DFT results

When Co3O4 (space group Fd-3m) (-0.75% biaxial strain in the (111) plane) is calculated with PBEsol (remark: not the ground state), the total magnetic moment per atom is 0.43 μB/atom.
When the Fe-Ga compound Fe₂Ga (space group Cmmm) (pressurized to 12 GPa) is calculated with MS2, the total magnetic moment per atom is 0.00 μB/atom.
When MgCo4O5 (space group I-4) is calculated with PBE, the total magnetic moment per atom is 1.20 μB/atom.
When LuFe₂O₄ (lutetium iron oxide) (space group C2/m) ((001) biaxial strain, ε_∥ = +2%, ε_⊥ = 0) is calculated with PW91, the total magnetic moment per atom is 0.00 μB/atom. Measurements on unstrained LuFe2O4 (charge-ordered layered rhombohedral-derived, R-3m) find a saturation moment per atom of 0.4143 μB (magnetisation).
We ran PBE on TaNb3Co8 (space group R3m) (-1% biaxial strain in the (0001) plane) and found that its total magnetic moment per atom is 0.08 μB/atom.
We ran PBEsol on the Co-Fe-Sn compound Co₂FeSn (space group Fm-3m) (constrained to the Os₂FeSn lattice) and found that its total magnetic moment per atom is 1.49 μB/atom. In the lab, Co2FeSn (Fm-3m) shows a saturation moment per atom of 1.295 μB (film, 5 K, magnetometry).
When super-tetragonal BiFeO₃ (constrained to the BiRuO₃ lattice) is calculated with PBE+U, the total magnetic moment per atom is 0.99 μB/atom. Measurements on BiFeO3 (perovskite) find a saturation moment per atom of 0.01 μB (in a saturating field, 5 K, weak ferromagnetism of canted antiferromagnet, epitaxial film, SQUID magnetometry).
When Sr₃CrMnO₇ (strontium chromium manganese oxide) (space group Aea2) is calculated with PBE+U, the total magnetic moment per atom is 0.00 μB/atom.
When KV6O15F (space group Amm2) is calculated with PBE+U, the total magnetic moment per atom is 0.00 μB/atom.
When CrTiMoN₃ (chromium titanium molybdenum nitride) (space group P3m1) (constrained to the CrTiZrN₃ lattice) is calculated with PBE, the total magnetic moment per atom is 0.45 μB/atom.
We ran rSCAN on Cs2CuF6 (space group Fm-3m) and found that its total magnetic moment per atom is 0.11 μB/atom.
When HfTi₂TaO₈ (hafnium titanium tantalum oxide) (space group Imm2) is calculated with r2SCAN, the total magnetic moment per atom is 0.08 μB/atom.
When CrI₂ (chromium iodide) (space group P2₁) (+1.5% biaxial strain parallel to (010)) is calculated with vdW-DF-C09, the total magnetic moment per atom is 0.00 μB/atom.
When the Fe-Co-Pt-Ni compound FeCoPtNi (space group Pmmm) (-0.8% biaxial strain parallel to (001)) is calculated with PW91, the total magnetic moment per atom is 1.39 μB/atom. Experimentally, unstrained Fe0.25Co0.25Ni0.25Pt0.25 (alloy, Fm-3m) has a saturation moment per atom of 1.464 μB (magnetization isotherm at 50 K).
We ran LDA on the Co-Ni-Cu-Zn compound Co₃NiCu₃Zn (space group P-6m2) (pressurized to 8 GPa) and found that its total magnetic moment per atom is 0.62 μB/atom.
We ran PBE on ordered VS₀.₅Se₁.₅ (space group P3m1) (+1% biaxial strain parallel to (0001)) and found that its total magnetic moment per atom is 0.28 μB/atom.
When W6Co4Ni2C (space group Fd-3m) is calculated with PBE, the total magnetic moment per atom is 0.00 μB/atom.
When L12 Fe₃Pd (space group Pm-3m) (FM ordering) is calculated with PBE, the total magnetic moment per atom is 2.13 μB/atom.
When L21 Co₂MnSb is calculated with LDA (VWN), the total magnetic moment per atom is 1.46 μB/atom.
We ran vdW-DF-cx on Co₂GePd₂Si (space group Pm) and found that its total magnetic moment per atom is 0.17 μB/atom.
When Fe3PtNi2 (space group P4/mmm) (on the lattice of Fe3PtPd2) is calculated with LDA (VWN), the total magnetic moment per atom is 1.69 μB/atom.
We ran HSEsol on a sheet of GeMoTe3 and found that its total magnetic moment per atom is 0.60 μB/atom.
When Sr₂TiRuO₆ (strontium titanium ruthenium oxide) (space group I4/m) is calculated with HSE06, the total magnetic moment per atom is 0.20 μB/atom.
When Mn₂OSe (space group P-4m2) (+2% biaxial strain parallel to (001)) is calculated with mBJ, the total magnetic moment per atom is 0.00 μB/atom.
When CrTi₂HfN₄ (chromium titanium hafnium nitride) (space group Pmmm) ((001) biaxial strain, ε_∥ = +2%, ε_⊥ = 0) is calculated with rVV10, the total magnetic moment per atom is 0.22 μB/atom.
We ran WC on MnB2 (space group P6/mmm) (remark: not the ground state) and found that its total magnetic moment per atom is 0.57 μB/atom. Measurements on it find a saturation moment per atom of 0.0633 μB (AlB2 type).
When Rb₂TaVO₆ (rubidium tantalum vanadium oxide) (space group C2/m) is calculated with PBE+U, the total magnetic moment per atom is 0.00 μB/atom.
When Fe₃NiSi (iron nickel silicide) (space group P2₁3) ((001) biaxial strain, ε_∥ = +3.6%, ε_⊥ = 0) is calculated with PBEsol, the total magnetic moment per atom is 1.43 μB/atom.
We ran PBEsol on AgMnO₂ (silver manganese oxide) (space group Cmcm) (+1% biaxial strain parallel to (001)) and found that its total magnetic moment per atom is 0.99 μB/atom.
We ran PBE on V₂WMoO₈ (vanadium tungsten molybdenum oxide) (space group P-6m2) and found that its total magnetic moment per atom is 0.11 μB/atom.
When Li₃Fe₃NbO₈ (lithium iron niobium oxide) (space group R-3m) is calculated with PBE+U, the total magnetic moment per atom is 0.93 μB/atom.
We ran LDA on Sn2V2Te5 (space group P-3m1) (on the lattice of Ge2V2Te5) and found that its total magnetic moment per atom is 0.47 μB/atom.